Simulation summary

| Crystal | Symmetry | Case | Functional | Remark | Result | measured |
|---|---|---|---|---|---|---|
| half-Heusler NiDySb | - | - | r2SCAN+rVV10 | - | a-axis length 6.282 angstrom | a = 6.298 Å (MgAgAs type (half-Heusler)) |
| RhSi | P2_1/c, No. 14 | - | r2SCAN | - | formation energy per atom -0.82 eV per atom | RhSi (P213): formation enthalpy = -122.17 kJ/mol |
| orthorhombic ZnSb | Pbca | - | optB86b-vdW | - | atomic volume 24.6 Å3/atom | volume = 24.41 Å³/atom (diffraction) |
| Ba2BiInSe5 | Cmc21 | - | vdW-DF-cx | - | calculated lowest direct bandgap 1.14 eV | - |
| zircon-type HoPO4 | - | - | revPBE+D3 | - | highest zone-center phonon frequency with LO-TO splitting 1155 1/cm | - |
| hcp Zn | P63/mmc | - | HSE06 | without LO-TO splitting | highest-frequency Γ mode without LO–TO splitting 129 1/cm | highest zone-centre phonon = 4.57 THz (hcp, 80 K, Γ3+ mode) |
| ZrTe3O8 | Ia-3, No. 206 | - | PBE+D3 | of the electrons alone, at long wavelengths | refractive index 2.23; birefringence magnitude 0.000 | - |
| bytízite (Cu3SbSe3) | - | - | r2SCAN0 | - | atomic volume 21.0 Å3/atom | volume = 20.70 Å³/atom (diffraction) |
| Cs2CrO4 | Pnma | - | B3LYP | - | atomic volume 22.9 Å3/atom | volume = 20.71 Å³/atom (diffraction) |
| V2Ba3O8 | R-3m, No. 166 | with r2SCAN cell and atomic positions | HSE06 | - | calculated lowest direct bandgap 5.55 eV | band gap = 3.8 eV (powder, diffuse reflectance) |
| Ni3TeO6 | R3, No. 146 | - | optB88-vdW | - | formation energy per atom -0.99 eV per atom | formation enthalpy = -1265 kJ/mol, or -1.311 eV/atom (powder, 298 K, transpiration vapour pressure) |
| Nb | - | - | rVV10 | - | longitudinal sound velocity 5.11 km s⁻¹; shear-wave speed 2.05 km s⁻¹; θ_Debye 258 K | longitudinal speed of sound = 4.92 km/s (polycrystal, 293 K), transverse speed of sound = 2092 m/s (293 K), Debye temperature = 275 K (bcc, calorimetric, approximate) |
| CoP3 | Im-3, No. 204 | - | MACE-MPA-0 (a learned potential that was trained on PBE), at its own relaxed structure and not DFT's | - | atomic volume 14.5 Å3/atom | volume = 14.33 Å³/atom (diffraction) |
| tetragonal Na3SbS4 | P-421c | - | r2SCANh | - | formation energy per atom -0.96 eV per atom | - |
| AsI3 | R-3, No. 148 | - | r2SCAN+D3 | - | atomic volume 38.9 Å3/atom | volume = 40.19 Å³/atom (diffraction) |
| chalcopyrite CdSiAs2 | - | with r2SCAN cell and atomic positions | mTASK | - | calculated lowest direct bandgap 1.93 eV | band gap = 1.6 eV |
| rutile SnO2 | - | - | HSE06+D3 | - | polycrystalline shear modulus G 103 GPa; E_iso 267 GPa; ν (polycrystalline) 0.300; elastic modulus C11 270 GPa; elastic modulus C12 190 GPa; elastic modulus C13 163 GPa | shear modulus = 101.67 GPa (rutile, 298 K, Hill average from single-crystal constants, ultrasonic pulse), Young's modulus = 230 GPa (typical, dense ceramic), Poisson's ratio = 0.29 (single crystal, Voigt-Reuss-Hill average of ultrasonic elastic constants), C11 = 261.7 GPa (cassiterite (rutile structure), 298 K), C12 = 177 GPa (single crystal, ultrasonic pulse superposition), C13 = 155.5 GPa (single crystal) |
| antifluorite K2S | - | - | MACE-MPA-0 (a learned potential that was trained on PBE), at its own relaxed structure and not DFT's | - | formation energy per atom -1.06 eV per atom | formation enthalpy = -380.6 kJ/mol (powder, 298.15 K, National Bureau of Standards selected value from evaluated thermochemical measurements) |
| TlSe-type InTlTe2 | - | - | r2SCAN | - | calculated lowest direct bandgap 1.07 eV | - |
| NiO | Fm-3m | - | revTPSS | without LO-TO splitting | highest-frequency Γ mode without LO–TO splitting 389 1/cm | highest zone-centre phonon = 399 cm⁻¹ (at room temperature, by infrared reflectivity, on a single crystal) |
| marcasite-type RuP2 | Pnnm | - | r2SCAN-L | - | a-axis length 5.131 angstrom; cell length b 5.925 angstrom; cell length c 2.915 angstrom | a = 5.117, b = 5.891, c = 2.871 Å (diffraction, on the paper's own axes) |
| ZnBa3Sb2O9 | P6_3/mmc, No. 194 | - | RPBE | - | atomic volume 15.4 Å3/atom | volume = 14.29 Å³/atom (diffraction) |
| 1T-PtS2 | P-3m1 | on the r2SCAN+rVV10 structure | RPA | - | formation energy per atom -0.36 eV per atom | formation enthalpy = -108.8 kJ/mol |
| francisite (BiCu3O8Se2Cl) | - | - | r2SCAN+rVV10 | - | a-axis length 6.296 angstrom; cell length b 9.625 angstrom; cell length c 7.190 angstrom | a = 6.354, b = 9.63, c = 7.22 Å (diffraction, on the paper's own axes) |